{"formula": "fluorite-type PtIn2", "case": "-1% isotropic strain within the (001) plane", "xc": "PET-OMat-S (machine-learned potential)", "lowest optical phonon at the zone centre (negative if imaginary) [cm⁻¹]": 121.7}
{"formula": "orthorhombic TaNb2C3", "sg": "Immm", "xc": "PET-MAD-S 1.6 (machine-learned potential)", "shear modulus (Hill average) [GPa]": 124.9, "Young's modulus (Hill average) [GPa]": 317.3, "Poisson's ratio (Hill average)": 0.271, "longitudinal speed of sound in a polycrystal [km/s]": 6.335, "transverse speed of sound in a polycrystal [km/s]": 3.553, "elastic Debye temperature [K]": 525.1}
{"formula": "tetragonal Ba2ZrSnO6", "sg": "P4/mmm", "experiment": "BaZr0.5Sn0.5O3 (alloy, Pm-3m): band gap 4.2 eV (UV-vis diffuse reflectance at room temperature)", "xc": "TASK", "theoretical smallest direct gap [eV]": 3.990}
{"formula": "Sr2HfZrO6", "sg": "Fm-3m", "case": "at 5 GPa", "xc": "HSE03", "theoretical band gap [eV]": 4.9}
{"formula": "trigonal ordered Cd0.5Zn0.5S0.75Se0.25", "sg": "P3m1", "xc": "Stillinger-Weber (force field)", "volume [Å³ per atom]": 23}
{"formula": "orthorhombic Ti2Sn3O10", "sg": "Cmmm", "xc": "PBE", "energy of formation [eV per atom]": -2.2}
{"formula": "orthorhombic ZrTaSi", "sg": "Ima2", "xc": "PBEsol", "density of states within about 0.2 eV of the Fermi level [states/eV per atom]": 0.546}
{"formula": "orthorhombic LiFeNbO4", "sg": "Imma", "xc": "LDA", "lattice constant a [Å]": 5.806, "lattice constant b [Å]": 6.081, "lattice constant c [Å]": 8.480, "density [g/cm³]": 4.874, "mean distance to the nearest neighbour [Å]": 1.976, "shortest distance from Li to its first shell of neighbours [Å]": 1.967}
{"formula": "tetragonal Co2HfSi2", "sg": "I4/mmm", "case": "+1.2% isotropic strain within the (001) plane", "xc": "PBEsol", "volume [Å³ per atom]": 13}
{"formula": "monoclinic TeSe5", "sg": "P2", "xc": "LDA", "remark": "doubtful: it includes the strain energy of another functional's geometry", "energy relative to the C2 order with 33% unlike pairs [meV/atom]": -6.895}
{"formula": "orthorhombic Ge2Si", "sg": "Imm2", "case": "at 4 GPa", "xc": "PBEsol", "longest distance from Ge to its first shell of neighbours [Å]": 2.416, "change in volume [%]": -4.544}
{"formula": "PdNi3Ge2Si2", "sg": "Pm", "case": "-1% biaxial strain in the (001) plane", "xc": "PBE", "longest distance from Ge to its first shell of neighbours [Å]": 2.748, "strain normal to the (001) plane [%]": 1.264}
{"formula": "tetragonal ordered Si0.5Ge0.5", "sg": "I-4m2", "xc": "WC", "density of states within about 0.2 eV of the Fermi level [states/eV per atom]": 0.372, "mean Fermi velocity [10⁵ m/s]": 12.96}
{"formula": "α-Sn", "experiment": "bulk modulus 42.6 GPa (α (diamond cubic))", "xc": "PET-OMAD-S (machine-learned potential)", "bulk modulus [GPa]": 42}
{"formula": "monoclinic ordered NiGe0.25Si0.75", "sg": "P2_1", "case": "at 2 GPa", "xc": "PBEsol", "volume [Å³ per atom]": 12}
{"formula": "rhombohedral ordered NaTa0.5Nb0.5O3", "sg": "R3", "case": "+1% isotropic strain within the (0001) plane", "xc": "SevenNet-l3i5 (machine-learned potential)", "volume [Å³ per atom]": 14}
{"formula": "rhombohedral FeCd15Al4", "sg": "R3", "xc": "PBE", "energy of formation [eV per atom]": 0.1}
{"formula": "CuPt-ordered In0.5Ga0.5Sb", "case": "+2% isotropic strain within the (11-20) plane", "xc": "WC", "density of states within about 0.2 eV of the Fermi level [states/eV per atom]": 0.027}
{"formula": "hexagonal GaBNAs", "sg": "P-6m2", "xc": "PBE+D3(BJ)", "energy of formation [eV per atom]": 0.2}
{"formula": "monoclinic Tl2CO3", "sg": "C2/m", "experiment": "density 7.11 g/cm³ (monoclinic, 298 K)", "xc": "r²SCAN", "lattice constant a [Å]": 11.02, "lattice constant b [Å]": 5.531, "lattice constant c [Å]": 6.923, "density [g/cm³]": 7.497, "mean distance to the nearest neighbour [Å]": 1.777, "β of the conventional cell [°]": 100.2}
{"formula": "GaAlN2", "sg": "P3m1", "xc": "PBE", "remark": "without LO-TO splitting", "top optical phonon [cm⁻¹]": 685}
{"formula": "rhombohedral CdCl2", "sg": "R-3m", "case": "+2% isotropic strain within the (0001) plane", "experiment": "unstrained CdCl2 (R-3m): band gap 6.4 eV (single crystal, near-normal-incidence reflectance)", "xc": "PBE+D3(BJ)", "theoretical band gap [eV]": 3.3}
{"formula": "alpha-CsPbI3", "sg": "Pm-3m", "xc": "PBE", "remark": "doubtful: it includes the strain energy of another functional's geometry", "energy relative to the Pnma structure [meV/atom]": 36.81}
{"formula": "hexagonal LiSrP", "sg": "P-62m", "case": "constrained to the LiBaP lattice", "xc": "PBE", "theoretical smallest direct gap [eV]": 1.095}